First-principles data

Formula; Space group; Functional; Cell volume per atom [Å³/atom]; expt.
rhombohedral Cr3NbS8; R-3m, No. 166; r2SCAN; 18.9; -
hexagonal Tc3Co; P63/mmc, No. 194; PBEsol; 12.9; -
rhombohedral Mg4HgS5; R3m, No. 160; r2SCAN; 23.3; -
alpha-Cr5Al8; -; r2SCAN; 14.9; volume = 14.25 Å³/atom (diffraction)
rhombohedral K6Li2MnMo6O24·12H2O; R-3m, No. 166; r2SCAN+U+rVV10; 11.2; -
hexagonal CaAgBi; P63mc, No. 186; r2SCAN+rVV10; 26.1; -
La2ThH6; I4/mmm; r2SCAN; 14.6; -
rhombohedral Li2CrO4; R-3, No. 148; r2SCAN+U; 12.4; volume = 12.68 Å³/atom (diffraction)
chalcopyrite AgInS2; -; r2SCAN+rVV10; 24.2; volume = 24.16 Å³/atom (diffraction)
tetragonal HfO2; -; r2SCAN+rVV10; 11.0; HfO2 (P21/c): volume = 11.53 Å³/atom (diffraction)
rhombohedral ZnInPS; R3m, No. 160; r2SCAN; 22.9; -
trigonal Na3BrCl2; P-3m1, No. 164; r2SCAN; 23.4; -
trigonal LiMgAlF6; P321, No. 150; r2SCAN+rVV10; 9.8; -
orthorhombic V4C3; Cmmm, No. 65; r2SCAN; 9.9; -
hexagonal Y10NiAl3; P63/mmc, No. 194; r2SCAN; 27.5; -
rhombohedral Ba3ZnO4; R-3c, No. 167; r2SCAN; 18.6; -